Computed values

[DFT-r2SCAN] Fe5Rh3 [Im-3m]: elastic stiffness constant C44 = 126.6 GPa, maximum site-projected spin moment = 3.304 μ_B, orbital contribution to the magnetic moment of the most magnetic element = 0.064 μ_B, Voigt-Reuss-Hill Poisson ratio ν_VRH = 0.286, longitudinal sound velocity vl (polycrystalline) = 6.152 km/s, transverse acoustic velocity vT in polycrystalline form = 3.370 km/s
[DFT (LDA)] tetragonal KN3 [I4/mcm]: elastic stiffness constant C44 = 14.52 GPa, Voigt-Reuss-Hill Poisson ratio ν_VRH = 0.291, longitudinal sound velocity vl (polycrystalline) = 5.029 km/s, transverse acoustic velocity vT in polycrystalline form = 2.729 km/s, Debye characteristic temperature from elastic data = 370.4 K [experimental value: C44 8.8 GPa (ultrasonic)]
[DFT-PBEsol] stannite-type Ag2ZnSnS4: elastic stiffness constant C44 = 25.70 GPa, Voigt-Reuss-Hill Poisson ratio ν_VRH = 0.371, longitudinal sound velocity vl (polycrystalline) = 4.300 km/s, transverse acoustic velocity vT in polycrystalline form = 1.949 km/s, Debye characteristic temperature from elastic data = 232.6 K
[PET-OMat-S (machine-learned potential)] Ni4Cu5 [I4/mmm]: elastic stiffness constant C44 = 102.6 GPa, Voigt-Reuss-Hill Poisson ratio ν_VRH = 0.321, longitudinal sound velocity vl (polycrystalline) = 5.400 km/s, transverse acoustic velocity vT in polycrystalline form = 2.773 km/s, Debye characteristic temperature from elastic data = 412.6 K
[DFT-PBEsol] tetragonal perovskite CsSrCl3: elastic stiffness constant C44 = 7.60 GPa, Voigt-Reuss-Hill Poisson ratio ν_VRH = 0.315, longitudinal sound velocity vl (polycrystalline) = 3.353 km/s, transverse acoustic velocity vT in polycrystalline form = 1.741 km/s, Debye characteristic temperature from elastic data = 178.8 K
[SevenNet-0 (machine-learned potential)] Ca4PdAg [P4/mcc]: elastic stiffness constant C44 = 7.59 GPa, Voigt-Reuss-Hill Poisson ratio ν_VRH = 0.339, longitudinal sound velocity vl (polycrystalline) = 3.451 km/s, transverse acoustic velocity vT in polycrystalline form = 1.702 km/s, Debye characteristic temperature from elastic data = 183.0 K
[SevenNet-l3i5 (machine-learned potential)] IrRh4Al5 [P4/mmm]: elastic stiffness constant C44 = 84.72 GPa, Voigt-Reuss-Hill Poisson ratio ν_VRH = 0.397, longitudinal sound velocity vl (polycrystalline) = 5.431 km/s, transverse acoustic velocity vT in polycrystalline form = 2.249 km/s, Debye characteristic temperature from elastic data = 316.9 K
[PET-OMAD-S (machine-learned potential)] Y5Sc3As8 [R-3m]: elastic stiffness constant C44 = 67.98 GPa, Voigt-Reuss-Hill Poisson ratio ν_VRH = 0.235, longitudinal sound velocity vl (polycrystalline) = 5.169 km/s, transverse acoustic velocity vT in polycrystalline form = 3.041 km/s, Debye characteristic temperature from elastic data = 356.6 K
[PET-OMat-S (machine-learned potential)] Au2Cu2Sn [P4/mbm]: elastic stiffness constant C44 = 45.87 GPa, Voigt-Reuss-Hill Poisson ratio ν_VRH = 0.388, longitudinal sound velocity vl (polycrystalline) = 3.376 km/s, transverse acoustic velocity vT in polycrystalline form = 1.446 km/s, Debye characteristic temperature from elastic data = 189.4 K
[DFT-HSE06] CaPt3Ga2 [P6/mmm]: elastic stiffness constant C44 = 64.64 GPa, Voigt-Reuss-Hill Poisson ratio ν_VRH = 0.277, longitudinal sound velocity vl (polycrystalline) = 4.577 km/s, transverse acoustic velocity vT in polycrystalline form = 2.543 km/s, Debye characteristic temperature from elastic data = 322.6 K
[MACE-MPA-0 (machine-learned potential)] Mg4In4Sn [I4/mmm]: elastic stiffness constant C44 = 9.18 GPa, Voigt-Reuss-Hill Poisson ratio ν_VRH = 0.400, longitudinal sound velocity vl (polycrystalline) = 3.142 km/s, transverse acoustic velocity vT in polycrystalline form = 1.282 km/s, Debye characteristic temperature from elastic data = 148.9 K
[SevenNet-0 (machine-learned potential)] Li2ZnHfS4 [P-42m]: elastic stiffness constant C44 = 19.24 GPa, highest Γ-point phonon frequency of the simulation cell = 358.4 cm⁻¹, Voigt-Reuss-Hill Poisson ratio ν_VRH = 0.330, longitudinal sound velocity vl (polycrystalline) = 4.021 km/s, transverse acoustic velocity vT in polycrystalline form = 2.026 km/s, Debye characteristic temperature from elastic data = 242.3 K
[MACE-MPA-0 (machine-learned potential)] FeCoGa [I4mm]: elastic stiffness constant C44 = 110.5 GPa, Voigt-Reuss-Hill Poisson ratio ν_VRH = 0.345, longitudinal sound velocity vl (polycrystalline) = 5.224 km/s, transverse acoustic velocity vT in polycrystalline form = 2.539 km/s, Debye characteristic temperature from elastic data = 369.0 K
[PET-OMAD-S (machine-learned potential)] SrMg2AuGa [I4mm]: elastic stiffness constant C44 = 22.90 GPa, Voigt-Reuss-Hill Poisson ratio ν_VRH = 0.344, longitudinal sound velocity vl (polycrystalline) = 3.431 km/s, transverse acoustic velocity vT in polycrystalline form = 1.673 km/s, Debye characteristic temperature from elastic data = 195.8 K
[PET-OMat-S (machine-learned potential)] Ti2FeCoSb2 [R3m]: elastic stiffness constant C44 = 64.88 GPa, Voigt-Reuss-Hill Poisson ratio ν_VRH = 0.306, longitudinal sound velocity vl (polycrystalline) = 5.234 km/s, transverse acoustic velocity vT in polycrystalline form = 2.767 km/s, Debye characteristic temperature from elastic data = 356.2 K
[PET-OMat-S+D3(BJ) (machine-learned potential)] Hf2ZrS3Se3 [R3]: elastic stiffness constant C44 = 15.35 GPa, Voigt-Reuss-Hill Poisson ratio ν_VRH = 0.220
[MACE-MPA-0 (machine-learned potential)] TaRh5Ga4 [P4/mmm]: elastic stiffness constant C44 = 78.78 GPa, Voigt-Reuss-Hill Poisson ratio ν_VRH = 0.348, longitudinal sound velocity vl (polycrystalline) = 5.015 km/s, transverse acoustic velocity vT in polycrystalline form = 2.419 km/s, Debye characteristic temperature from elastic data = 333.0 K
[DFT-PBEsol] ordered W0.625Mo0.375 [R32]: elastic stiffness constant C44 = 172.0 GPa, Voigt-Reuss-Hill Poisson ratio ν_VRH = 0.312, longitudinal sound velocity vl (polycrystalline) = 5.462 km/s, transverse acoustic velocity vT in polycrystalline form = 2.853 km/s, Debye characteristic temperature from elastic data = 378.7 K
[PET-OMAD-S (machine-learned potential)] ZrIrPtZn [I-4m2]: elastic stiffness constant C44 = 87.19 GPa, Voigt-Reuss-Hill Poisson ratio ν_VRH = 0.339, longitudinal sound velocity vl (polycrystalline) = 4.496 km/s, transverse acoustic velocity vT in polycrystalline form = 2.221 km/s, Debye characteristic temperature from elastic data = 297.2 K
[PET-OMAD-S (machine-learned potential)] BaCaAg2As2 [P-3m1]: elastic stiffness constant C44 = 29.39 GPa, Voigt-Reuss-Hill Poisson ratio ν_VRH = 0.248
[PET-OMat-S (machine-learned potential)] Ag8Ge [I4/mmm]: elastic stiffness constant C44 = 31.19 GPa, Voigt-Reuss-Hill Poisson ratio ν_VRH = 0.402, longitudinal sound velocity vl (polycrystalline) = 3.342 km/s, transverse acoustic velocity vT in polycrystalline form = 1.353 km/s, Debye characteristic temperature from elastic data = 174.5 K
[DFT-PBEsol] CuIn2AsS2 [I-4m2]: elastic stiffness constant C44 = 32.53 GPa, Voigt-Reuss-Hill Poisson ratio ν_VRH = 0.335, longitudinal sound velocity vl (polycrystalline) = 4.409 km/s, transverse acoustic velocity vT in polycrystalline form = 2.197 km/s, Debye characteristic temperature from elastic data = 257.7 K
[DFT-PBEsol] KNaPH [P3m1]: elastic stiffness constant C44 = 4.87 GPa, Voigt-Reuss-Hill Poisson ratio ν_VRH = 0.280, longitudinal sound velocity vl (polycrystalline) = 4.231 km/s, transverse acoustic velocity vT in polycrystalline form = 2.337 km/s, Debye characteristic temperature from elastic data = 275.3 K
[EAM (force field)] TiCuAl2 [R-3m]: elastic stiffness constant C44 = 27.88 GPa, Voigt-Reuss-Hill Poisson ratio ν_VRH = 0.339, longitudinal sound velocity vl (polycrystalline) = 5.452 km/s, transverse acoustic velocity vT in polycrystalline form = 2.694 km/s, Debye characteristic temperature from elastic data = 358.2 K